trigonal Ti3Mn8Al (space group P3m1), neutral titanium vacancy defect (Vac_Ti) (next to 1 Al, 12 Mn and 3 Ti), 36-atom cell; DFT (r2SCAN); average displacement of first-nearest-neighbor atoms away from the defect site -0.026 Å; displacement d_max of the most displaced host atom 0.152 Å
monoclinic FeCo2 (space group P2_1/m); DFT (PBEsol); net spin moment 0.88 μ_B/atom
Zr2Si (space group I4/mcm), Nb substituting for Si, 1 in 8; DFT (r2SCAN); electronic density of states near the Fermi level (within about 0.4 eV) 0.682 states/eV per atom
TiNbAl2 (space group P4/mmm), neutral Al vacancy, 32-atom cell; MS0; electronic density of states near the Fermi level (within about 0.4 eV) 0.607 states/eV per atom
hexagonal Hf6RuIn2 (space group P-62m); DFT (r2SCAN); electronic density of states near the Fermi level (within about 0.4 eV) 0.941 states/eV per atom
triclinic Sb2S3 (antimony sulfide) (space group P-1); MVS; calculated E_gap 2.42 eV; vs experimental value: Sb2S3 (orthorhombic stibnite, Pnma): band gap = 1.7 eV (single crystal, optical absorption)
BaZnIn4 (space group Cmcm), (110) surface, 13.5 Å film; HSE12s; electronic density of states near the Fermi level (within about 0.2 eV) 0.350 states/eV per atom
A15 Ta3Au (space group Pm-3n), Nb substituting for Ta, 1 in 24; optB88-vdW (remark: doubtful: the average over energy may be far from the value at the Fermi level itself, and can even change the other way); electronic density of states near the Fermi level (within about 0.4 eV) 1.119 states/eV per atom
hexagonal Sc3Zr3MnSb2 (space group P-62m); DFT (r2SCAN); ΔE_f -0.58 eV per atom
tetragonal CaMn4Ge6 (100) surface (space group I-42m), 9.5 Å film; DFT (r2SCAN); electronic density of states near the Fermi level (within about 0.2 eV) 0.616 states/eV per atom; near-E_F spin polarization -22.63 %; maximum atom-resolved spin moment 3.825 Bohr magnetons
Mo2VO6 (space group P42/mnm); SevenNet-l3i5 (machine-learned potential) (remark: doubtful: it relaxed to a cell whose proportions differ from the given one's by over 8%; without LO-TO splitting); ω_max(Γ) 649 1/cm
orthorhombic YScO3 (yttrium scandate) (space group Pnma), rhenium at the scandium position (Re_Sc), 1 in 8; DFT (r2SCAN) (remark: doubtful: two programs disagree under PBEsol); maximum atom-resolved spin moment 1.197 Bohr magnetons
In6AlAs6Sb (space group R3m), neutral H interstitial, 42-atom cell, from the pure elements; DFT (PBEsol) (remark: doubtful: it relaxed to a cell whose proportions differ from the given one's by over 8%); formation energy E_f 0.84 eV
monoclinic IrSn4 (space group C2/m), neutral tin vacancy defect (Vac_Sn), 30-atom cell; vdW-DF-cx; electronic density of states near the Fermi level (within about 0.4 eV) 0.429 states/eV per atom
hexagonal Ta4AlB10 (space group P6/mmm), niobium at the tantalum position (Nb_Ta) (site 1 of 2), 25% Nb; v2-sregTM; electronic density of states near the Fermi level (within about 0.4 eV) 0.259 states/eV per atom
6R-tantalum diselenide, germanium at the tantalum position (Ge_Ta) (site 2 of 2), 1 in 8; mBEEF; electronic density of states near the Fermi level (within about 0.4 eV) 0.460 states/eV per atom
Cu4ZnAl (space group C2/m), (010) surface, 7.0 Å film; DFT (LDA) (remark: doubtful: it includes the strain energy of another functional's geometry); specific surface energy 2.17 J/m2
tetragonal Ba2Au5SbAs2 (space group P-4m2); DFT (r2SCAN) (remark: doubtful: the cell and its end members may not have kept one structure); Ba2Au5As3–Ba2Au5Sb3 mixing energy (P-4m2 endmembers as reference) 21.38 meV/atom
monoclinic Mg3Zn2CdSe3Te3 (space group Cm); PET-MAD-S 1.6 (machine-learned potential); B_0 46 GPa
Y2PtSi3 (space group P6/mmm), Ti substituting for Y (next to 12 Si), 1 in 8; DFT (PBEsol) (remark: doubtful); substitution energy E_sub 2.10 eV
L10 NiPt (space group P4/mmm); PBEsol+DMFT; highest long-lived on-site d-electron moment in the paramagnetic (PM) phase 0.305 Bohr magnetons; maximum short-time (τ = 0) d-shell moment 1.061 Bohr magnetons
orthorhombic Rh4Pd (001) surface (space group Immm), 13.5 Å film; hybrid DFT (HSE06); calculated E_gap 0.00 eV
orthorhombic FeCuGe4 (space group Fmmm), molybdenum at the iron position (Mo_Fe), 1 in 4; DFT (LDA); electronic density of states near the Fermi level (within about 0.4 eV) 0.458 states/eV per atom
Co4PdPt2Mn2 (space group C2/m); HISS; calculated E_gap 0.00 eV